Calculated properties

At the r²SCAN level, ordered Si0.5Ge0.5 (space group Cm, monoclinic) shows a shortest distance between non-H atoms of 2.351 Å.

At the r²SCAN level, the neutral Ir vacancy (V_{Ir}) in Ti2Ir2In (space group P4/mbm, tetragonal) (periodic cell with 40 atoms) shows an electronic density of states near the Fermi level (within about 0.4 eV) of 0.619 states/eV per atom.

At the HSE06 level, RbAuO2 (space group P21/m) (remark: doubtful: two programs disagree under PBEsol) shows a calculated bandgap of 3.31 eV.

According to HSE06, substitutional N on the O site (N_{O}) in CaCuO2 (space group P4/mmm, tetragonal) (1-in-16 replacement) has an electronic density of states near the Fermi level (within about 0.4 eV) of 0.193 states/eV per atom.

According to r²SCAN, Pt8Au (space group Immm, orthorhombic) has an electronic density of states near the Fermi level (within about 0.4 eV) of 1.380 states/eV per atom.

According to HSE12s+SOC, the (11-20) surface of LuPtP (space group P-6m2) (6.1 Å film) has a calculated bandgap of 0.00 eV.

At the SCAN+rVV10 level, the neutral Gd self-interstitial (Gd_{i}) in Gd3InO6 (space group Cmc21, orthorhombic) (40-atom supercell, referenced to the pure elements) (remark: doubtful: it includes the strain energy of another functional's geometry) shows a formation energy E_f of 2.51 eV.

At the MACE-MPA-0 (machine-learned potential) level, Ta5WC6 (space group C2/m) shows a Hill shear modulus of 196.3 GPa, a modulus of elasticity (Hill average) of 503.8 GPa, a ν_H of 0.283, a polycrystalline P-wave velocity of 6.688 km s⁻¹, a polycrystalline shear wave velocity of 3.677 km s⁻¹ and a Debye temperature Θ_D from the average sound velocity of 547.6 K.

At the N12 level, Ir4P3N5 (space group P1, triclinic) shows a calculated bandgap of 0.21 eV.

At the PBEsol level, a neutral Pd antisite on the Mg site (Pd_{Mg}) (next to 7 Mg and 7 Pd) in Mg4Pd3 (space group R-3, rhombohedral) (28-atom supercell, Mg-rich conditions) shows a formation energy E_f of 1.81 eV.

According to HSE06, the (100) surface of La2AlSi (space group P21/m, monoclinic) (film 17.5 angstroms in thickness) has a calculated bandgap of 0.00 eV.

According to HSE03, the (010) surface of ordered In0.5Ga1.5NAs (space group Cm, monoclinic) (film 7.2 angstroms in thickness) has an ionisation energy of 5.12 eV.

At the r2SCANh level, γ-TaNO shows a calculated largest eigenvalue gap in the neighborhood of the Fermi level of 3.339 eV and a calculated energy gap between occupied and unoccupied states of 3.339 eV. As measured, TaNO (C2/m) has a band gap of 2.03 eV (powder, optical).

At the LDA level, the (11-20) surface of ordered In0.2Ga0.2Al0.6Sb (space group R3m, rhombohedral) (film 8.8 angstroms in thickness) shows an ionisation energy of 4.96 eV.

At the PBEsol level, a neutral Te vacancy (site 5 of 5) in Cd2Zn3Te5 (space group Cm) (30-atom cell) shows a calculated largest eigenvalue gap in the neighborhood of the Fermi level of 1.168 eV and a calculated energy gap between occupied and unoccupied states of 1.168 eV. In the lab, Cd0.4Zn0.6Te (alloy, zincblende, F-43m) shows an optical gap of 1.7 eV (film, direct, thermally evaporated, annealed at 400 C in Ar, UV-VIS-NIR spectroscopy).

According to PBEsol, Pd substituting for Pt (site 4 of 4) in FeCo7Pt8 (space group C2/m) (1 in 24) has a lattice constant a of 8.254 Å, a cell parameter along the b axis of 3.767 Å, a c-axis length of 13.45 Å, a doped-site bond distance d_avg, averaged over the 12 nearest neighbours of 2.638 Å and a volumetric strain based on volume per atom of -0.139 %.

At the HSE06 level, a film, in (001) orientation, of TaRh2 (~12 Å thick, outermost Rh replaced by Co) shows a calculated bandgap of 0.00 eV.

According to r2SCAN+D3(BJ), ReMoVSe5Te (space group Cm) has a D_calc of 7.474 g cm⁻³, an average nearest-neighbor distance of 2.510 Å, a lattice constant a of 16.36 Å, a cell parameter along the b axis of 3.321 Å, a c-axis length of 7.671 Å and a cell angle beta (conventional cell) of 114.2 °.

According to AM05, PdAu2Sn2Sb2 (space group C2/m, monoclinic) (remark: doubtful: it includes the strain energy of another functional's geometry) has a formation energy of -0.16 eV per atom.

At the optB88-vdW level, the (110) surface of MnGaB (space group Cmmm, orthorhombic) (film 11.1 angstroms in thickness) shows an electronic density of states near the Fermi level (within about 0.2 eV) of 0.496 states/eV per atom, a spin polarisation near the Fermi level of -2.97 % and a maximum local spin moment of 2.772 μB.

At the PBEsol level, the (110) surface of TiVC (space group I41md, tetragonal) (film 6.4 angstroms in thickness) shows a work function of 4.16 eV.

At the PBEsol level, substitutional P on the S site (P_{S}) in V5S4 (space group I4/m, tetragonal) (1-in-12 replacement) shows an electronic density of states near the Fermi level (within about 0.4 eV) of 0.608 states/eV per atom.

According to EAM (force field), TaPtAl (space group F-43m, cubic) has an atomic volume of 19.0 Å³/atom.

At the LDA level, a neutral S vacancy (site 2 of 2) in Cd4S3Se (space group P-4m2) (32-atom cell, from the pure elements) shows a formation energy E_f of 2.88 eV.

According to PBEsol, a neutral Ti antisite on the In site (Ti_{In}) in Ti2WIn (space group P4/mmm, tetragonal) (32-atom supercell, referenced to the pure elements) has a formation energy E_f of 1.13 eV.

According to HSE06, a film, in (110) orientation, of CdO (~11 Å thick, outermost Cd replaced by Zn) has an ionisation energy of 6.52 eV.

At the SevenNet-l3i5 (machine-learned potential) level, TiO2(B) shows an atomic volume of 12.2 Å³/atom. In the lab, TiO2 (P42/mnm) shows a volume of 10.39 Å³/atom (diffraction).

According to HSE06, La8Al2Sb2Se3S (space group C2/m) has a calculated bandgap of 0.00 eV.

According to PBEsol, WPtAu (space group P4/nmm, tetragonal) (remark: without LO-TO splitting) has a highest phonon wavenumber at q = 0 (without LO–TO splitting) of 219 cm^-1.

According to LDA, a neutral vanadium antisite on the Mo site in a sheet of MoVS4 (periodic cell with 36 atoms) has a work function of 6.18 eV.

At the rVV10 level, substitutional P on the Sb site (P_{Sb}) (site 2 of 3) in BiSb3Se4Te2 (space group P1, triclinic) (1-in-9 replacement) shows a calculated largest eigenvalue gap in the neighborhood of the Fermi level of 0.325 eV and a calculated energy gap between occupied and unoccupied states of 0.325 eV.

At the PBEsol level, substitutional O on the N site (O_{N}) in Co3CdN (space group Pm-3m, cubic) (12.5% O doping) shows an electronic density of states near the Fermi level (within about 0.4 eV) of 1.034 states/eV per atom, a spin polarisation near the Fermi level of -44.52 %, a net spin magnetisation per cell of 24.57 μB and a maximum local spin moment of 1.076 μB.